Simulation summary

Ir7Pt [Fmm2], +1.5% axial strain in the [001] direction by DFT (PBEsol) → average volume per atom 14.4 A^3/atom
ZrNbNi2Si4 [P4mm] by PET-OMat-S (machine-learned potential) → average volume per atom 14.6 A^3/atom
Ti5VAlC3 [R3m] by DFT (PBEsol) → average volume per atom 12.6 A^3/atom
Cr2NiAu [P4/mmm] by r2SCAN meta-GGA → average volume per atom 14.1 A^3/atom
SrIn6Zn4 [P-6m2] by r2SCAN meta-GGA → average volume per atom 22.9 A^3/atom
MgZn5O6 [C222], +0.8% biaxial strain in the (010) plane by DFT (PBEsol) → average volume per atom 11.9 A^3/atom
InGa2Sb3N6 [Amm2] by PET-OMat-S (machine-learned potential) → average volume per atom 16.0 A^3/atom
Co21Ga2B6 [Fm-3m], under 8 GPa pressure by DFT (PBEsol) → average volume per atom 9.3 A^3/atom
WCo4NiSi9 [R3m], -3.6% axial strain in the [1-100] direction by r2SCAN meta-GGA → average volume per atom 12.8 A^3/atom
Ta3Mo5 [R32] by MACE-MPA-0 (machine-learned potential) → average volume per atom 16.7 A^3/atom
TaWMo2S8 [Cm], (100)-plane biaxial strain: -1.2% by GFN1-xTB (tight binding) → average volume per atom 16.8 A^3/atom
C3H6N8 [P-1], under 2 GPa pressure by HSE06+D3(BJ) → average volume per atom 7.9 A^3/atom [measured: C3H6N8 (P-1) at ambient pressure: volume = 8.57 Å³/atom (150 K, diffraction)]
SrCaY4O8 [Amm2], +2.4% biaxial strain in the (001) plane by DFT (PBEsol) → average volume per atom 14.7 A^3/atom
UPtCu4 [F-43m] by r²SCAN0 → average volume per atom 13.8 A^3/atom
thortveitite-type scandium pyrosilicate, under 2.5 GPa pressure by HSE06 hybrid DFT → average volume per atom 11.4 A^3/atom [measured: Sc2Si2O7 (C2/m) at ambient pressure: volume = 11.47 Å³/atom (diffraction)]
Sr3Au2Zn2As4 [P-3m1] by PET-MAD-S 1.6 (machine-learned potential) → average volume per atom 24.0 A^3/atom